formula, space group, system, functional, remark, E_f [eV/atom], experiment
monoclinic C7H6P2, "P21, no. 4", -, PET-OMAD-S+D3(BJ) (machine-learned potential), -, 0.12, -
rhombohedral TiAg, "R-3m, no. 166", -, PBEsol, -, 0.12, "TiAg (P4/nmm): formation enthalpy = -3.199 kJ/mol (powder, direct synthesis calorimetry)"
rhombohedral Au3InSn3, "R-3, no. 148", -, PET-OMat-S (machine-learned potential), -, -0.14, -
rhombohedral Pd3Sn4, "R-3m, no. 166", -, PET-MAD-S 1.6 (machine-learned potential), -, -0.40, -
tetragonal Sc2PtAl4Si2, "I4/mmm, no. 139", -, r2SCAN, -, -0.71, -
rhombohedral HfSn2S3Se3, "R3, no. 146", -, MACE-MPA-0 (machine-learned potential), doubtful: it includes the strain energy of another functional's geometry, -0.68, -
InAl5P3Sb3, P3m1, -, LDA, doubtful: it includes the strain energy of another functional's geometry, -0.24, -
trigonal LaNiO6Cl, "P312, no. 149", -, r2SCAN, not the ground state, -0.97, -
LuZrFeGe2, C2/m, -, PBEsol, -, -0.73, -
tetragonal V3Pt5, "P4/mmm, no. 123", -, r2SCAN, -, -0.59, -
rhombohedral In2CO, "R-3m, no. 166", -, r2SCAN+rVV10, doubtful: it includes the strain energy of another functional's geometry, -0.23, -
tetragonal MgInSnSb, "P4mm, no. 99", -, TM, -, -0.10, -
monoclinic ScAsRu2O6, "C2/m, no. 12", -, r2SCAN, -, -1.17, -
monoclinic RuAsSe, "P21, no. 4", -, PET-OMat-S (machine-learned potential), -, -0.41, -
MnNi6, R-3m, -, PBEsol, -, 0.02, -
orthorhombic Hf3TaSiGe, "Aem2, no. 39", -, TPSS, doubtful: it includes the strain energy of another functional's geometry, -0.70, -
Ca3Au2Zn2Sb4, P-3m1, -, r2SCAN, -, -0.75, -
MoNbCN, C2/m, -, PBEsol, -, -0.56, -
orthorhombic YFeGe2, "Cmcm, no. 63", -, HSE06, -, -0.15, -
cubic HfMo2Mn, "F-43m, no. 216", -, PET-OMat-S (machine-learned potential), -, -0.03, -
B5Al3PSb7, Pmm2, -, r2SCAN, -, 0.22, -
NbZrSe2Te2, Cm, -, HSE06+D3(BJ), doubtful: it includes the strain energy of another functional's geometry, -0.95, -
tetragonal TaIr3, "I4/mmm, no. 139", -, PBEsol, -, -0.61, -
monoclinic HfVSe4, "P21/m, no. 11", FM ordering, rev-vdW-DF2, -, -0.99, -
KS, P63/mmc, started as NiAs type, PBEsol, -, -0.36, "K2S2 (P-62m): formation enthalpy = -432 kJ/mol (powder, 298.15 K, National Bureau of Standards selected value from evaluated thermochemical measurements)"
rhombohedral HfTiNi2Si2, "R3m, no. 160", -, SCAN, doubtful: it includes the strain energy of another functional's geometry, -0.85, -
hexagonal Hf2Si, "P-62m, no. 189", -, PBEsol, -, -0.72, Hf2Si (I4/mcm): formation enthalpy = -0.65 eV/atom (298 K)
rhombohedral BaNi4O8, "R-3m, no. 166", -, r2SCAN-L, doubtful: it includes the strain energy of another functional's geometry, -1.35, -
cubic YCrNi4, "F-43m, no. 216", -, rMS-RPBEl, -, -0.18, -
monoclinic Co4AsP3Se4, "Cm, no. 8", -, r2SCAN, -, -0.44, -
monoclinic Hf3Zr2CrN6, "P2/m, no. 10", -, PBEsol, -, -1.69, -
orthorhombic Fe5Ni6Ge, "Immm, no. 71", -, PBEsol, -, -0.11, -